Formula & Symmetry & System & Theory & Remark & Result & measured \\
\hline
rhombohedral F4 La1 Rb1 & R$\bar{3}$m & (11$\bar{2}$0)-oriented surface, slab thickness = 4.2 Å & PBEsol+D3(BJ) & - & IP 7.0 eV & - \\
Hf2MoWO10 & Cm & - & r²SCAN & - & E$_{mix}$ (ref. HfMoO$_{5}$ and HfWO$_{5}$, both Pm) 1.244 meV per atom & - \\
thortveitite-type cadmium pyrovanadate & - & (110)-oriented surface, slab thickness = 16.3 Å & PBEsol & - & surface energy per unit area 0.5 J m-2 & - \\
monoclinic Ge2 N4 Si1 & P2$_{1}$/m & Bi$_\text{Ge}$ center (site 2 of 2), 1/8 substitution & PET-OMat-S (machine-learned potential) & - & energy of substitution 5.0 eV & - \\
romarchite (stannous oxide) & - & ultrathin sheet, 2-layer & PBE+D3(BJ) & - & electron affinity χ 3.5 eV & SnO (P4/nmm): electron affinity = 3.8 eV (printed film about 4 nm thick, UPS) \\
monoclinic As7 Fe3 Ni1 Sb1 & Pm & - & PET-OMat-S (machine-learned potential) & - & S-wave velocity of the polycrystalline material 3.160 km/s; Debye temperature Θ$_{D}$ from the average sound velocity 412.8 K & - \\
3R-indium zinc sulfide & - & - & r2SCAN+D3(BJ) & - & calculated maximum bandgap in the neighbourhood of the Fermi energy 0.604 eV; calculated energy separation between the highest filled and lowest empty states 0.604 eV & band gap = 2.86 eV (single crystal, optical absorption at room temperature) \\
IrPd & R-3m & (11-20) surface, 6.8 Å film & r²SCAN & doubtful: it includes the strain energy of another functional's geometry & surface energy per unit area 2.3 J m-2 & - \\
orthorhombic As2 Ga1 Li1 Na2 & Cmce & Ge$_\text{As}$ center (site 1 of 2), 1/8 substitution & RPBE & doubtful: the moment doesn't fit the electron count, so bands are partly filled on this k-mesh & calculated maximum bandgap in the neighbourhood of the Fermi energy 0.525 eV; calculated energy separation between the highest filled and lowest empty states 0.000 eV & - \\
trigonal Al3 In3 P2 Sb4 & P3m1 & - & r²SCAN & - & a 4.353 Å; c lattice constant 21.26 Å & - \\
monoclinic Ag1 Cs2 Cu1 O2 & C2/m & - & revPBE & - & directionally averaged hole effective mass (harmonic mean) 1.390 m_0 & - \\
monoclinic As4 Ga5 In1 P2 & Pm & As$_\text{Ga}^{0}$ center (site 5 of 5), 24 atoms per supercell, pure elements as reference & PBEsol & doubtful & energy of formation 2.0 eV & - \\